Ba4Zn6AlTlSn8 (space group I-42m); PBEsol (remark: doubtful); N(E) within ~0.4 eV of EF 0.260 states/eV per atom
Hf-Mo compound Hf4Mo3 (space group C2/m, monoclinic); PET-OMat-S (machine-learned potential) (remark: without LO-TO splitting); ω_max(Γ) 181 1/cm
Y4SeTe5 (space group C2/m); HISS (remark: doubtful); computed minimum vertical band gap 0.706 eV
CrPt9Ag2 (space group P4/mmm), spins alternating (100) planes; r2SCAN; volume 15.4 Å3/atom
ordered Hf0.75Zr0.25O2 (space group I-42m, tetragonal), -1% (001) biaxial strain; r2SCAN; length of lattice vector a 5.016 Å; c lattice constant 10.47 Å; ρ_calc 9.516 g/cm³; mean nearest-neighbor separation 2.050 Å; smallest first-neighbour distance of zirconium 2.062 Å; longest Zr bond length in the first coordination shell 2.062 Å
ordered In0.75Ga0.25Se (space group R3m, rhombohedral); rev-vdW-DF2; heat of formation -0.49 eV/atom
ordered Si0.375Ge0.625 (space group P-43m, cubic); PET-OMat-S (machine-learned potential) (remark: without LO-TO splitting); ω_max(Γ) 391 1/cm
In2GaAlN4 (indium gallium aluminum nitride) (space group Amm2, orthorhombic), -0.5% strain applied along the [100] axis; B3PW91; computed band gap Eg 2.18 eV
In2Ti2O7 (indium titanium oxide) (space group C2/m, monoclinic), +2% (001) biaxial strain; HSE06; computed minimum vertical band gap 4.691 eV; elastic strain energy 6.431 meV/atom; mean biaxial stress (tension positive) 4.140 GPa
C7H5NO5 (space group P-1, triclinic), -0.8% (100) biaxial strain; HSE06+D3; longest C bond length in the first coordination shell 1.463 Å; perpendicular strain ε⊥ along the (100) normal 1.151 %
Nb3Mo3PbGe (niobium molybdenum lead germanide) (space group R3, rhombohedral); HISS; computed band gap Eg 0.00 eV
Ni-Pd-Cu-In compound Ni2PdCuIn2 (space group P-6m2, hexagonal); r2SCAN+rVV10; volume 14.7 Å3/atom
ordered PbSe0.75Te0.25 (space group Cmmm, orthorhombic); vdW-DF3-opt1 (remark: doubtful: it includes the strain energy of another functional's geometry); energy per atom referenced to the Imm2 atomic arrangement -8.624 meV/atom
CsAuSe2 (cesium gold selenide) (space group P4/mbm, tetragonal); HSE12; computed band gap Eg 2.12 eV
Ba3ScO (barium scandium oxide) (space group Pm-3m, cubic); r2SCAN; volume 35.0 Å3/atom
Ta-Cr-Ag compound Ta2CrAg (space group P4/mmm, tetragonal); AM05; N(E) within ~0.2 eV of EF 0.896 states/eV per atom; average band velocity magnitude at EF 2.798 10⁵ m/s
Nb5Al2C2N (space group R-3m, rhombohedral); r2SCAN; heat of formation -0.74 eV/atom
In4Al3P4Bi3 (space group R3m, rhombohedral); PBEsol+D3(BJ); computed band gap Eg 0.00 eV
C4HN5 (space group P2_1/c, monoclinic); r2SCAN+D3(BJ)-ATM; electron effective mass 2.58 m_e
Ba2Nb5O9 (barium niobium oxide) (space group P4/mmm, tetragonal), +3% (001) biaxial strain; HSE06; N(E) within ~0.4 eV of EF 0.129 states/eV per atom; elastic strain energy 30.60 meV/atom; mean biaxial stress (tension positive) 11.62 GPa
Cs2NaLaF6 (cesium sodium lanthanum fluoride) (space group I4/m, tetragonal); r2SCAN; volume 19.8 Å3/atom
BaAl2SnO6 (barium aluminum tin oxide) (space group P4/mmm, tetragonal), under an applied pressure of 8 GPa; PBEsol; volume 10.2 Å3/atom
Mo-Cr-Al-Ga compound MoCr5AlGa (space group Pmm2, orthorhombic), +2.4% biaxial (001) strain at constant perpendicular cell length; r2SCAN; mean nearest-neighbor separation 2.359 Å; smallest first-neighbour distance of aluminum 2.604 Å; longest Al bond length in the first coordination shell 2.662 Å
Pt2Si (space group I4/mmm), +2% uniaxial strain along [110]; HSE06; volume 15.5 Å3/atom; vs measured: unstrained Pt2Si (I4/mmm): volume = 15.49 Å³/atom (diffraction)